Calculated properties

AuIrSe2 (R-3m) was studied in LDA (remark: without LO-TO splitting), where its highest zone-center phonon equals 284 cm-1.

Within HSEsol, MoV (Pm-3m, no. 221) (remark: without LO-TO splitting) is found to have a highest zone-center phonon of 316 cm-1.

Cu₂GaInS₄ (I-4, no. 82) (under uniaxial strain of +1.5% in the [110] direction, other dimensions fixed) was studied in PET-OMAD-S (machine-learned potential) (remark: without LO-TO splitting), where its highest zone-center phonon equals 326 cm-1.

Within PBEsol, BiBr₆CsZn (P312, no. 149) (remark: without LO-TO splitting) is found to have a highest zone-center phonon of 171 cm-1.

Within PBEsol, C₂K₂MgO₆ (R-3m, no. 166) (remark: without LO-TO splitting) is found to have a highest zone-center phonon of 1434 cm-1.

Within r2SCAN, Ba₂CaS₃ (P-3m1, no. 164) (remark: without LO-TO splitting) is found to have a highest zone-center phonon of 274 cm-1.

Within PBEsol, Cs2SrMg2S4 (C2/m) (+0.8% biaxial strain in the (001) plane) (remark: without LO-TO splitting) is found to have a highest zone-center phonon of 381 cm-1.

In4AsP3 (Pm-3m) (+2% uniaxial strain along [110], other dimensions held) was studied in PBEsol (remark: without LO-TO splitting), where its highest zone-center phonon equals 243 cm-1.

Within r2SCAN, Ca2CdSe2F2 (P-4m2) (remark: without LO-TO splitting) is found to have a highest zone-center phonon of 336 cm-1.

Within PET-MAD-S 1.6 (machine-learned potential), IrMgRuTi (F-43m, no. 216) (remark: without LO-TO splitting) is found to have a highest zone-center phonon of 329 cm-1.

MgS (magnesium sulfide) (P4₂/mnm, no. 136) (-1% biaxial strain parallel to (110)) was studied in r2SCAN (remark: without LO-TO splitting), where its highest zone-center phonon equals 380 cm-1. Measurements on unstrained MgS (Fm-3m) find a highest zone-centre phonon of 240 cm⁻¹ (infrared spectroscopy).

BiBr₆Rh (C2, no. 5) was studied in rVV10 (remark: without LO-TO splitting), where its highest zone-center phonon equals 228 cm-1.

Bi₃CdN (Pm-3m, no. 221) was studied in MACE-MPA-0 (machine-learned potential) (remark: without LO-TO splitting), where its highest zone-center phonon equals 70 cm-1.

Within HSE12s, Cd₂Fe₃Si (R-3m, no. 166) (+2.4% biaxial strain parallel to (0001)) (remark: without LO-TO splitting) is found to have a highest zone-center phonon of 376 cm-1.

Within PBEsol, Al₂MnV (F-43m, no. 216) (under uniaxial strain of -3% in the [110] direction, other dimensions fixed) (remark: without LO-TO splitting) is found to have a highest zone-center phonon of 448 cm-1.

Cd₄Mg₂SSe₄Te (C2/m, no. 12) (-2.25% (001) biaxial strain, out-of-plane dimension fixed) was studied in SevenNet-l3i5 (machine-learned potential) (remark: without LO-TO splitting), where its highest zone-center phonon equals 251 cm-1.

Within MACE-MPA-0 (machine-learned potential), Al₃As₃Ga₄Sb₄ (R3m, no. 160) (remark: without LO-TO splitting) is found to have a highest zone-center phonon of 324 cm-1.

Within HSE06, PbCl₂ (lead chloride) (P2₁/m, no. 11) (+1.5% biaxial strain parallel to (100)) (remark: without LO-TO splitting) is found to have a highest zone-center phonon of 187 cm-1.

Hg₂Mg₂SSe₃ (P3m1, no. 156) (-3% (10-10) biaxial strain, out-of-plane dimension fixed) was studied in r2SCAN (remark: without LO-TO splitting), where its highest zone-center phonon equals 373 cm-1.

NbNiSi (P6₃mc, no. 186) was studied in PET-OMat-S (machine-learned potential) (remark: without LO-TO splitting), where its highest zone-center phonon equals 363 cm-1.

Within PBEsol, AgSc₄Zn (P4/mmm, no. 123) (remark: without LO-TO splitting) is found to have a highest zone-center phonon of 193 cm-1.

Au₂TeY₂ (P-6m2, no. 187) was studied in HSE06 (remark: without LO-TO splitting), where its highest zone-center phonon equals 170 cm-1.

CrTi₄ (I4/m, no. 87) (same cell size and shape as V₄Cr) was studied in PBEsol (remark: without LO-TO splitting), where its highest zone-center phonon equals 347 cm-1.

Within SevenNet-l3i5 (machine-learned potential), CdI₆InRb (P312, no. 149) (remark: without LO-TO splitting) is found to have a highest zone-center phonon of 124 cm-1.

C40 niobium disilicide (P6₂22, no. 180) was studied in PET-MAD-S 1.6 (machine-learned potential) (remark: without LO-TO splitting), where its highest zone-center phonon equals 375 cm-1.

Within SevenNet-0+D3(BJ) (machine-learned potential), Ga₂In₂Se₃Te (Cm, no. 8) (+1% biaxial strain parallel to (100)) (remark: without LO-TO splitting) is found to have a highest zone-center phonon of 248 cm-1.

Ag₂PbS₂Se₂Si (C2, no. 5) was studied in r2SCAN (remark: without LO-TO splitting), where its highest zone-center phonon equals 497 cm-1.

C₆NbSi₃Ta₂ (P3m1, no. 156) was studied in r2SCAN (remark: without LO-TO splitting), where its highest zone-center phonon equals 797 cm-1.

CsK3AuCl3 (Pm-3m) (+1.5% biaxial strain in the (111) plane) was studied in r2SCAN (remark: without LO-TO splitting), where its highest zone-center phonon equals 158 cm-1.

BaS₄Sr₃ (P4/mmm, no. 123) was studied in PBEsol (remark: without LO-TO splitting), where its highest zone-center phonon equals 253 cm-1.

Within GFN1-xTB (tight binding), ZrSe₃ (zirconium triselenide) (P2₁/m, no. 11) (-3% biaxial strain parallel to (001)) (remark: without LO-TO splitting) is found to have a highest zone-center phonon of 228 cm-1. In the lab, unstrained ZrSe3 (P21/m) shows a highest zone-centre phonon of 302 cm⁻¹ (298 K, Ag mode, Raman).

L12 AgPt₃ (Pm-3m, no. 221) was studied in PBEsol (remark: without LO-TO splitting), where its highest zone-center phonon equals 205 cm-1.